First-principles data

Crystal & Space group & System & Functional & Remark & Result & measured \\
\hline
HfZrVNb$_{2}$N$_{5}$ & Imm2, no. 44 & - & DFT-PBE & - & density of states N(E) averaged over approximately E$_{F}$ ± 0.2 eV 0.485 states/eV per atom; spin polarisation near the Fermi level 1.12 %; maximum site-projected spin moment 1.162 Bohr magnetons & - \\
ordered Sn$_{0.2}$Si$_{0.8}$C & R3m, no. 160 & +3% biaxial (0001) strain at constant perpendicular cell length & GFN1-xTB (tight binding) & - & directional harmonic mean hole mass ⟨1/m$_{h}$*⟩⁻¹ 1.308 mₑ; strain energy per atom 31.88 meV/atom; mean in-plane normal stress in the tension-positive convention 13.63 GPa & - \\
Cr$_{3}$Ru$_{3}$P$_{2}$ & Pm, no. 6 & +1% biaxial strain parallel to (010) & DFT-PBEsol & - & density of states N(E) averaged over approximately E$_{F}$ ± 0.2 eV 0.891 states/eV per atom; strain energy per atom 3.450 meV/atom; mean in-plane normal stress in the tension-positive convention 4.248 GPa & - \\
ScGaO3 & Pnma & +0.75% uniaxial strain along [001] & PET-MAD-S 1.6 (machine-learned potential) & - & strain energy per atom 0.426 meV/atom; σ (uniaxial, tension positive) 1.846 GPa & - \\
body-centered cubic Ta & - & P = 20 GPa & PET-OMAD-S (machine-learned potential) & - & mean atomic volume 16 A^3/atom & Ta (Im-3m) at ambient pressure: volume 18.06 Å³/atom (diffraction) \\
ordered MoS$_{0.5}$Se$_{1.5}$ & P-6m2, no. 187 & - & LDA (VWN) & - & computed minimum direct band gap 0.936 eV & - \\
ordered Sn$_{0.25}$Si$_{0.25}$Ge$_{0.5}$ & Fmm2, no. 42 & +1% biaxial strain parallel to (001) & PET-OMAD-S (machine-learned potential) & - & strain energy per atom 1.682 meV/atom; mean in-plane normal stress in the tension-positive convention 1.006 GPa & - \\
AgCu$_{2}$Ga & F-43m, no. 216 & - & optB88-vdW & - & E$_{f}$ 0.1 eV/atom & - \\
Ge2SbInTe5 & P3m1 & - & r2SCAN+rVV10 & - & length of lattice vector a 4.239 angstrom; c 34.12 angstrom; mass per unit volume 6.379 g cm⁻³; avg. NN distance r$_{NN}$ 2.912 angstrom & Ge2SbInTe5 (trigonal, P-3m1): density 6.4356 g/cm³ (X-ray density from lattice parameters) \\
LiCrS$_{2}$ & P-3m1, no. 164 & - & CHGNet 0.3.0 (machine-learned potential) & not the ground state & c$_{44}$ 20.68 GPa; polycrystalline Poisson's ratio ν (Hill average) 0.320; longitudinal wave velocity of the polycrystalline aggregate 5.427 km/s; shear sound speed (polycrystalline) 2.794 km/s; Debye temperature from elastic wave velocities 369.3 K & - \\
Ge$_{6}$SSe$_{3}$Te$_{2}$ & C2/m, no. 12 & P = 3 GPa & hybrid DFT (HSE06) & - & computed minimum direct band gap 0.177 eV & - \\
Gd$_{2}$Zr$_{3}$Ge$_{3}$ & Amm2, no. 38 & - & PBE+U & - & mean atomic volume 22 A^3/atom & - \\
zinc-blende SiC & - & under uniaxial strain of +1.5% in the [110] direction & GFN1-xTB (tight binding) & - & computed minimum direct band gap 3.743 eV & unstrained SiC (3C, F-43m): smallest direct gap 6.0 eV (298 K) \\
R8 Si & R-3 & - & Stillinger-Weber (force field) & - & mean atomic volume 18 A^3/atom & Si (Fd-3m): volume 20.02 Å³/atom (300 K, diffraction) \\
TaVMoC$_{2}$ & R3m, no. 160 & - & PET-OMAD-S (machine-learned potential) & - & mean atomic volume 11 A^3/atom & - \\
Fe$_{4}$CoNi$_{3}$ & I4/mmm, no. 139 & under uniaxial strain of -1.5% in the [001] direction & MEAM (force field) & - & strain energy per atom 1.516 meV/atom; σ (uniaxial, tension positive) -2.725 GPa & - \\
LuTaO$_{4}$ & P-4m2, no. 115 & - & DFT (r2SCAN) & - & mass per unit volume 10.38 g cm⁻³; avg. NN distance r$_{NN}$ 2.077 angstrom; length of lattice vector a 3.550 angstrom; c 5.328 angstrom; ⟨d⟩ from the Lu site to its 4 NNs 2.144 angstrom & LuTaO4 (phase not stated): density 9.75 g/cm³ \\
NdCrCo$_{3}$C & P6/mmm, no. 191 & - & DFT-PBE & - & mean atomic volume 13 A^3/atom & - \\
Rh3O4 & Fd-3m & on the lattice of Co3O4 & DFT-PBEsol & - & avg. NN distance r$_{NN}$ 1.886 angstrom; mean radius of the first coordination shell around the rhodium site 1.903 angstrom & - \\
rutile HfO$_{2}$ & P4$_{2}$/mnm, no. 136 & - & AM05 & - & electron band mass 0.71 mₑ & - \\
Lu2ScAlO6 & P4/mmm & - & DFT-PBEsol & - & electron band mass 0.46 mₑ & - \\
In$_{2}$B$_{2}$P$_{3}$As & Pmm2, no. 25 & - & DFT-PBEsol & - & length of lattice vector a 3.565 angstrom; b-axis length 7.259 angstrom; c 5.599 angstrom; mass per unit volume 4.802 g cm⁻³; avg. NN distance r$_{NN}$ 2.172 angstrom; shortest center-to-vertex distance in the In coordination polyhedron 2.478 angstrom & - \\
W$_{4}$GaS$_{8}$ & F-43m, no. 216 & -0.75% biaxial strain parallel to (001) & DFT-PBE & doubtful: the average over energy may be far from the value at the Fermi level itself, and can even change the other way & density of states N(E) averaged over approximately E$_{F}$ ± 0.4 eV 0.373 states/eV per atom & - \\
VS$_{2}$ & - & two-dimensional (2D) nanosheet & DFT-PBEsol & - & length of lattice vector a 3.123 angstrom; avg. NN distance r$_{NN}$ 2.334 angstrom; thickness t measured between outermost atomic centres 2.965 angstrom; shortest center-to-vertex distance in the S coordination polyhedron 2.334 angstrom; maximum first-shell S–neighbour separation r$_{max}$ 2.334 angstrom & - \\